Computed values

## hexagonal Mn5Si3
r²SCAN results
V/N: 12.6 Å³ per atom
lab value: volume = 12.38 Å³/atom (diffraction)

## orthorhombic TiCrNiS4 (Imma, #74)
r²SCAN results
density ρ: 3.97 g/cm^3
ΔE vs. competing phases: 4 meV per atom
atomization energy per atom: 4.64 eV per atom
DOS(EF): 0.12 per eV per atom

## cubic Mg3NF3 (Pm-3m, #221)
HSE06 results
computed smallest direct gap: 5.36 eV

## orthorhombic ZrHf2Si2 (Pmc21, #26)
r²SCAN results
computed bandgap: 0.00 eV

## cubic TlLiCs2F6 (Fm-3m, #225)
r²SCAN results
density ρ: 5.83 g/cm^3
ΔE vs. competing phases: 19 meV per atom
atomization energy per atom: 3.71 eV per atom

## rhombohedral In3Se (R-3m, #166)
r²SCAN+rVV10 results
rigidity modulus: 20 GPa
E: 52 GPa

## tetragonal ZnYAsO (P4/nmm, #129), (001) surface
r²SCAN+rVV10 results
E_surf: 1.05 J m⁻²

## orthorhombic AlFeHf (Amm2, #38)
r²SCAN results
V/N: 15.7 Å³ per atom

## triclinic ordered GeSe0.75S0.25 (P-1, #2), light: sun, lifetime: 1, gap: HSE06, bands: semilocal, electron mobility: 140, shift: 0.24
HSE06, with r²SCAN's spin-orbit correction and a shift set by hand results
remark: with an input set by hand
computed energy gap of the cell's light-absorbing material: 1.68 eV
lab value: GeSe0.75S0.25 (alloy, Pnma): band gap = 1.27 eV (nanostructure, diffuse reflectance)

## SnGeSe2 (Pmc21)
HSE06 results
computed smallest direct gap: 1.48 eV
computed fundamental gap including spin–orbit effects: 1.10 eV

## tetragonal Re2VO9 (P4/ncc, #130)
r²SCAN+rVV10 results
maximum magnetic moment on an individual atom: 0.67 Bohr magnetons
magnetisation μ0M: 0.00 T
energy by which FM order is favored over the best competing order: -13 meV per magnetic atom

## tetragonal Al2Au7Mg (I4/mmm, #139)
r²SCAN results
ΔEf: -0.35 eV per atom

## tetragonal ordered Cd0.75Zn0.25Te (I-42m, #121)
r²SCAN+rVV10 results
bulk modulus B0: 45 GPa

## orthorhombic TiAlLiO4 (Imma, #74)
HSE06 results
computed bandgap: 4.34 eV

## orthorhombic CoCs3Cl5 (Pnma, #62)
r²SCAN+U+rVV10 results
ΔEf: -1.92 eV per atom

## InTe-I
r²SCAN results
bulk modulus B0: 23 GPa
lab value: bulk modulus = 28.7 GPa (high-pressure diffraction)

## full-Heusler SnMnCo2, j: 0.5, double counting: fixed, bands: r2scan, kelvin: 600
r²SCAN+DMFT at 600 K with J = 0.5 eV and a fixed double counting results
magnetic-ion contribution to the states at the poorer edge of the DMFT gap (0 if there is no gap or a wide band sets it): 0.00 %

## Mn2Al (I4/mmm), (105) surface
r²SCAN results
E_surf: 1.75 J m⁻²

## Ni2P2O7 (C2/m)
r²SCAN+U results
ΔEf: -2.09 eV per atom

## orthorhombic CoOF (Pmn21, #31)
r²SCAN+U results
ΔEf: -1.60 eV per atom

## B2 IrY
r²SCAN results
density ρ: 11.70 g/cm^3
ΔE vs. competing phases: 0 meV per atom
atomization energy per atom: 6.48 eV per atom
DOS(EF): 0.25 per eV per atom

## orthorhombic Sn5Nb6 (Immm, #71), (110) surface
r²SCAN results
E_surf: 1.54 J m⁻²

## orthorhombic CoFeB (Ima2, #46)
r²SCAN results
bulk modulus B0: 259 GPa

## tetragonal Co7Fe3 (P4/mmm, #123), (105) surface
r²SCAN results
work function: 4.88 eV

## orthorhombic InMg2PN4 (Pmn21, #31)
r²SCAN results
V/N: 11.9 Å³ per atom

## tetragonal ZnCo2Zr3 (P4/mmm, #123), (110) surface
r²SCAN results
work function: 3.95 eV

## orthorhombic Sc3AuO6 (Pbca, #61)
r²SCAN results
ΔEf: -2.84 eV per atom

## In2AsP (P-4m2), (001) surface
r²SCAN results
E_surf: 0.85 J m⁻²

## tetragonal NbScSi (P4/nmm, #129)
r²SCAN results
remark: the magnetic order is undecided
maximum magnetic moment on an individual atom: 0.25 Bohr magnetons
magnetisation μ0M: 0.12 T
abs((N_↑ − N_↓)/(N_↑ + N_↓)) at EF: 16 %
energy by which FM order is favored over the best competing order: 3 meV per magnetic atom

## La4NiRh3 (Pmm2)
r²SCAN+DMFT at 600 K with a fixed double counting, paramagnetic results
band gap of the paramagnetic state from DMFT: 0.0 eV
m*/m_band (DMFT): 1.05
largest DMFT instantaneous local moment m_inst along the spin quantisation axis: 1.14 Bohr magnetons
largest persistent on-site moment along one axis in the paramagnetic DMFT solution: 0.03 Bohr magnetons

## rhombohedral AlSbO3 (R-3, #148)
r²SCAN results
rigidity modulus: 27 GPa
E: 65 GPa

## Sc3Co2 (R-3)
r²SCAN results
bulk modulus B0: 73 GPa